CaGeN2 in P212121, orthorhombic / DFT (r2SCAN) / density: 4.48 g/cm^3 / E_coh: 4.69 eV per atom
KBaNbO4 in Cm / DFT (r2SCAN) / net spin moment: 0.00 μ_B/atom
Mg2PI in R-3m / DFT (r2SCAN) / volume: 23.8 Å³ per atom
RbScZnPo3 in Cmcm, orthorhombic / r2SCAN+rVV10 / net spin moment: 0.00 μ_B/atom
Fe3GaH in Pm-3m / DFT (PBE) / volume: 10.0 Å³ per atom
MgBeCl4 in I-4, tetragonal / DFT-LDA / attenuation length at a wavelength of 30.4 nm from time-dependent DFT: 386.7 nm / attenuation length at a wavelength of 58.4 nm from time-dependent DFT: 12.7 nm / TDDFT reflectance at 30.4 nm: 0.25 % / TDDFT reflectance at 58.4 nm: 7.6 % / absorption length ratio L_abs(30.4 nm)/L_abs(58.4 nm): 30.4
Ba2YTaO6 in I4/m / hybrid DFT (HSE06) / calculated direct band gap: 5.08 eV; vs lab value: Ba2YTaO6 (Fm-3m): band gap 4.6 eV (powder, diffuse reflectance)
Rb2ZnO2 in Cmcm, orthorhombic, gap: HSE06, wavelength: 589, thickness: 500 / r2SCAN with independent particles and HSE06's gap / spread in the absorption edge across light polarizations: 1.13 eV / abs. coeff. (589 nm): 0.00 per μm / theoretical maximum solar cell efficiency for a film 500 nm thick: 14.1 % / ion-clamped dielectric constant within the independent-particle approximation (IPA): 3.11